HSEsol gives CdZnGa₃As₃S₂ in Cm, no. 8 an E_form of -0.59 eV per atom.
DFT (r2SCAN) gives Bi₃Co₃O₁₁ in Pn3̄, no. 201 (remark: the magnetic order is undecided) a largest atom-resolved magnetic moment of 0.45 μB, a spontaneous magnetization of 0.13 T, a magnitude of the spin polarization at the Fermi level of 100 % and an energy gain of the FM state over the most stable alternative spin configuration of 1 meV per magnetic atom.
HSE06+D3 gives LiTiO(AsO₄) in Cmme, no. 67 a mean atomic volume of 11.4 Å³ per atom.
DFT (r2SCAN) predicts that SiO2 in P6222 has a mean atomic volume of 13.7 Å³ per atom. In the lab, it shows a volume of 13.23 Å³/atom (diffraction).
hybrid DFT (HSE06) gives ordered Mg₀.₇₅Cd₀.₂₅Se in P4̄3m, no. 215 (temperature: 300) a κ_L along c at 300 K (HSE06, phonon BTE) of 9.60 W/m·K.
DFT (r2SCAN) predicts that Sr₃CaY₂MgSn₅O₁₈(011) surface in P2₁/m, no. 11 has a surface energy per unit area of 0.99 J/m².
DFT (r2SCAN) predicts that Hf₂B₂C(202̄3) surface in P6₃/mmc, no. 194 has a surface energy per unit area of 3.04 J/m².
DFT (r2SCAN) gives the (001) surface of Li2Cd3SiTe3S3 in P1 a surface energy per unit area of 0.30 J/m².
DFT (PBEsol) gives PaTcGe in Pnma, no. 62 a smallest unscreened plasma frequency for any polarisation direction of 1.41 eV, a highest Drude plasma frequency along any direction of 2.52 eV, a root mean square Fermi velocity of 1.78 10⁵ m/s, a ρλ product of 25.8 10⁻¹⁶ Ω m², a best-axis ρλ product of 16.5 10⁻¹⁶ Ω m² and a highest ρλ among the transport axes of 42.6 10⁻¹⁶ Ω m².
DFT (r2SCAN) gives BaGa4Te7 in Pmn21 an E_form of -0.70 eV per atom.
r2SCAN+rVV10 predicts that Sn₂TeBr₂ in R3̄m, no. 166 has a total magnetic moment per atom of 0.00 Bohr magnetons per atom.
DFT (r2SCAN) predicts that V₂CrMnSi(103̄) surface in Cm, no. 8 has a surface energy per unit area of 2.26 J/m².